{"formula": "IrV2Ti", "sg": "#131", "case": "neutral Ti vacancy (Vac_Ti), 32-atom supercell, elemental reference states", "xc": "N12", "remark": "doubtful: it includes the strain energy of another functional's geometry", "energy of formation [eV]": 2.6}
{"formula": "MoZrS4", "sg": "#164", "case": "neutral S vacancy (V_S) (site 3 of 4), supercell of 48 atoms", "xc": "r2SCAN", "N(E) within ~0.4 eV of EF [states/eV per atom]": 0.306}
{"formula": "Cd2Pb2S3Te", "sg": "#1", "case": "neutral Cd antisite on the Pb site (Cd_Pb) (next to 5 S and 1 Te), 32-atom supercell, elemental reference states", "xc": "HSE06", "remark": "doubtful: it includes the strain energy of another functional's geometry", "energy of formation [eV]": -0.1}
{"formula": "PdPtTi2", "sg": "#65", "case": "Pd-site Cd (Cd_Pd), site fraction 1/8", "xc": "BEEF-vdW", "N(E) within ~0.4 eV of EF [states/eV per atom]": 1.131}
{"formula": "Hg2TeBr3", "sg": "#14", "case": "neutral Te vacancy (V_Te), supercell of 24 atoms", "experiment": "undoped Hg2TeBr3 (P21/c): band gap 2.03 eV (optical absorption edge)", "xc": "DD-RSH-CAM", "calculated largest spacing between adjacent energy levels near the Fermi level [eV]": 2.932, "calculated energy separation between the highest filled and lowest empty states [eV]": 2.932}
{"formula": "D03 YMg3", "sg": "#225", "case": "neutral Mg vacancy (V_Mg) (next to 8 Mg), supercell of 32 atoms", "xc": "r2SCAN", "average outward breathing displacement of the defect's nearest neighbours [angstrom]": -0.139, "displacement d_max of the most displaced host atom [angstrom]": 0.139}
{"formula": "VHf2TaC4", "sg": "R-3m", "xc": "LDA", "calculated electronic band gap [eV]": 0.0}
{"formula": "GaTi3N2", "sg": "#194", "xc": "HSE06", "N(E) within ~0.4 eV of EF [states/eV per atom]": 0.384}